DFT (r2SCAN) run on FeGeS (space group Pmn21) finished: R(58.4 nm) from TDDFT = 23.0 %, R(30.4 nm) from TDDFT = 0.41 %, absorption length at 58.4 nm (TDDFT) = 11.2 nm, absorption length at 30.4 nm (TDDFT) = 43.6 nm
DFT (r2SCAN) run on SrCaVMoO6 (space group P21) finished: magnetic moment per atom = 0.00 Bohr magnetons per atom
Boltzmann equation in PET-MAD, on a structure that the potential relaxed and DFT didn't run on Zn2AuGaTe4 (space group I-42m), temperature: 300 finished: mean ratio of phonon linewidth to phonon frequency at 300 K from the Boltzmann equation with MLIP force constants = 10.26 %
DFT (r2SCAN) run on Ti3InO (space group Pm-3m) finished: volumetric mass density = 6.11 g/cm3, DOS at EF = 0.63 per eV per atom
hybrid DFT (HSE06) run on AgSi2As3 (space group Imm2) finished: calculated lowest direct bandgap = 0.17 eV
PBEsol, for the best-conducting or the mean polarisation run on Li3MgHf8Zr4N16 (space group I4/mmm), wavelength: 633, thickness: 10 finished: lowest plasmon energy (best-conducting or mean polarization) = 1.80 eV
r2SCAN+rVV10 run on Bi2Nb3Te5 (space group I-43m), anion: Te finished: ΔE_rxn for hydrolytic decomposition yielding H2Te = -0.04 eV per H₂O
Boltzmann transport at a constant relaxation time (r2SCAN's bands fitted to HSE06's, with spin-orbit coupling) run on NiHf2S4 (space group Fd-3m) finished: n-type Seebeck coefficient S (CRTA, n = 10²⁰ cm⁻³, T = 300 K) = -85 μV/K, inertial (conductivity) effective mass at 300 K with 10²⁰ holes/cm³ = 0.41 m_e, thermopower at 300 K for hole doping of 10²⁰ cm⁻³ within the constant scattering time approximation = 115 μV/K, peak σS² along the most favorable axis relative to σS² along the least favorable axis at equal n-type doping (300 K) = 1.0, p-type PF_best/PF_worst at 300 K and the optimal doping for the best axis = 1.0, Nv*K* for electrons (n = 10²⁰ cm⁻³, T = 300 K) = 8.2
DFT (r2SCAN) run on Ni2ZrAl (space group Fm-3m) finished: E_f = -0.61 eV/atom
Boltzmann equation in r2SCAN+rVV10 run on herzenbergite (SnS), temperature: 300 finished: average lattice thermal conductivity at 300 K from the Boltzmann transport equation with r2SCAN = 2.46 W/m·K, κ_lat along the lowest-conductivity axis (T = 300 K, BTE, r²SCAN) = 1.43 W/m·K, anisotropy factor κ_lat(max)/κ_lat(min) at T = 300 K from the BTE with the r2SCAN meta-GGA = 2.92, average relative linewidth ⟨Γ/ω⟩ at 300 K from the r2SCAN phonon Boltzmann equation = 2.20 %, coherence fraction κC/(κP + κC) at 300 K from r2SCAN BTE calculations = 4.54 % [measured: thermal conductivity = 1.918 W/(m K) (polycrystal, 99% dense, 323 K, total conductivity from thermal diffusivity)]
DFT (r2SCAN) run on CaLaC4 (space group P4/mmm) finished: volumetric mass density = 3.79 g/cm3, formation energy with respect to competing phases = 87 meV atom⁻¹, E_coh = 6.28 eV/atom, DOS at EF = 0.24 per eV per atom
Boltzmann equation in the hybrid HSE06 run on Ge2Se (space group Cmmm), temperature: 300 (remark: k-mesh untested) finished: mean phonon thermal conductivity at 300 K from Boltzmann transport with the HSE06 hybrid functional = 8.10 W/m·K, smallest eigenvalue of κ_lat (HSE06, phonon BTE, T = 300 K) = 3.72 W/m·K, κL,max/κL,min at 300 K (HSE06, BTE) = 4.01
DFT (r2SCAN) run on ZnSc8Ti9N18 (space group P-31m) finished: reflectance difference between polarizations at 633 nm = 7 points, average interband ε2 from 800 to 2500 nm = 18.0, spectrally averaged (700–1350 nm) volume-normalised absorption of a small nanosphere in water = 22.0 μm² per μm³, spectrally averaged (400–700 nm) volume-normalised absorption of a small nanosphere in water = 15.3 μm² per μm³
HSEsol run on CuFeSe2 (space group P-4m2) finished: magnetic moment per atom = 0.00 Bohr magnetons per atom
DFT (r2SCAN) run on Li2Ca6Sc4O11 (space group P-3m1) (remark: the magnetic order is undecided) finished: maximum local magnetic moment = 0.10 μ_B, net magnetization = 0.04 T, abs((N_↑ − N_↓)/(N_↑ + N_↓)) at EF = 12 %
DFT (r2SCAN) run on TiNi4H (space group P4/mmm) finished: cell volume per atom = 9.7 Å³/atom
r2SCAN+rVV10 run on CsHgBr3(221) slab (space group Pm-3m) (remark: perhaps lowered by a distortion) finished: surface energy per unit area = 0.23 J m-2
r2SCAN+rVV10 run on dry ice (CO2), (111) face finished: surface energy per unit area = 0.13 J m-2
hybrid DFT (HSE06) run on Cu3Ag3Sn4Si6P12 (space group R3m) finished: cell volume per atom = 19.2 Å³/atom
DFT (r2SCAN) run on BaOs4Si4 (space group I4/m) finished: volumetric mass density = 10.75 g/cm3, formation energy with respect to competing phases = 16 meV atom⁻¹, E_coh = 6.36 eV/atom, DOS at EF = 0.43 per eV per atom
HSEsol run on RhSiTe (space group P21/c) finished: ion-clamped dielectric constant = 17.69, lowest zone-centre optical mode frequency = 93 cm⁻¹, highest zone-centre vibrational frequency including the LO shift = 455 cm⁻¹
DFT (r2SCAN) run on Cu9Be4AuSi4B2S20 (space group I-4) finished: incompressibility = 97 GPa
DFT (r2SCAN) run on NiCrO4 (space group Cmcm) finished: incompressibility = 88 GPa
DFT (r2SCAN) run on Ca2Ga2TeO8 (space group C2/m) finished: incompressibility = 123 GPa